Calculated properties

formula; symmetry; case; theory; result; experiment
Ge2Al2Te5; P-3m1, no. 164; at 1 GPa; rev-vdW-DF2; volume 26.5 Å³/atom; -
Mn6AuGaC2; P4/mmm, no. 123; -0.5% biaxial strain in the (100) plane; SevenNet-l3i5 (machine-learned potential); volume 11.9 Å³/atom; -
AlN; -; at 6 GPa; DFT (LDA); "mean electronic relative permittivity 4.492; long-wavelength refractive index (mean over directions) 2.119; birefringence (extraordinary less ordinary index) 0.052"; AlN (P63mc) at ambient pressure: electronic permittivity = 4.6, refractive index = 2.15 (infrared)
Sr2TiMnO6; Fm-3m, no. 225; +1.2% biaxial strain in the (001) plane; DFT (LDA); magnetic moment 0.30 μB/atom; -
PbSrNb2O6; P4/mmm, no. 123; -; DFT-r2SCAN; density of states within about 0.2 eV of the Fermi level 0.312 states/eV per atom; -
FePt; R-3m, no. 166; -; DFT-PBE; magnetic moment 1.59 μB/atom; FePt (P4/mmm): saturation moment per atom = 1.7 μB (magnetization)
TiNb2N3; I4/mmm; -; PET-OMat-S (machine-learned potential); formation energy -1.21 eV/atom; -
Li4NCl; R-3m, no. 166; -2% biaxial strain in the (0001) plane; WC; electron effective mass 0.42 m_e; -